DFT results

r²SCAN gives Ba₃In₂O₆ in I4/mmm (under +4.5% shear between [110] and [001]) (remark: without LO-TO splitting) a top optical phonon of 568 cm-1. r2SCAN+rVV10 predicts that Si₅C in P3m1 (under biaxial strain of -0.8% in the (0001) plane) has a density of states within about 0.2 eV of the Fermi level of 0.094 states/eV per atom, an energy relative to the unstrained cell of 1.450 meV/atom and a mean in-plane stress, positive in tension of -1.671 GPa. r²SCAN predicts that Zr₃TiBi₂P₂ in P3m1 has a lattice constant a of 3.822 Å, a lattice constant c of 13.40 Å, a density of 7.851 g/cm³ and a mean distance to the nearest neighbour of 2.663 Å. optB86b-vdW gives NiIn2 in I4/mcm (remark: doubtful) a density of states within about 0.2 eV of the Fermi level of 0.453 states/eV per atom. r2SCAN+D3(BJ) gives 2H-tin disulfide in P3̄m1 (under uniaxial strain of -2% in the [11̄00] direction) a lattice constant a of 3.608 Å, a lattice constant c of 5.978 Å, a density of 4.448 g/cm³, a mean distance to the nearest neighbour of 2.543 Å, a shortest distance from S to its first shell of neighbours of 2.543 Å and a longest distance from S to its first shell of neighbours of 2.571 Å. Experimentally, unstrained SnS2 (CdI2 type, P-3m1) has a = 3.65, c = 5.89 Å. Experimentally, unstrained SnS2 (P-3m1) has a density of 4.5 g/cm³ (288 to 298 K). SevenNet-l3i5+D3(BJ) (machine-learned potential) predicts that TiP₂O₆F₂ in P3̄m1 (under biaxial strain of -1.5% in the (0001) plane) (remark: without LO-TO splitting) has a top optical phonon of 1148 cm-1. r²SCAN gives MgLa₂TiO₆ in C2/m (under uniaxial strain of -1.2% in the [001] direction) a volume of 12.1 Å³/atom. In experiments on unstrained MgLa2TiO6 (P21/c), the volume is 12.10 Å³/atom (diffraction). GGA-PBEsol predicts that BaPt₂Zn₂ in I4/mmm has a phonon-limited resistivity at 300 K of 17.7 μΩ cm. MACE-MPA-0 (machine-learned potential) predicts that KCa₄Sb₃ in P4/mmm (remark: without LO-TO splitting) has a top optical phonon of 192 cm-1. r²SCAN predicts that In4PSb3 in R3m (-1.5% biaxial strain in the (0001) plane) has a lowest optical phonon at the zone centre (negative if imaginary) of 29.44 cm⁻¹. HSE gives BaMgAg₂V₂O₈ in P3̄ (under uniaxial strain of +1.5% in the [11̄00] direction) a lattice constant a of 5.573 Å, a lattice constant c of 7.232 Å, a density of 5.238 g/cm³, a mean distance to the nearest neighbour of 1.902 Å, a shortest distance from V to its first shell of neighbours of 1.661 Å and a longest distance from V to its first shell of neighbours of 1.722 Å. HSE gives RuRh₃Al₄ in Pmmm a lowest optical phonon at the zone centre (negative if imaginary) of 124.9 cm⁻¹.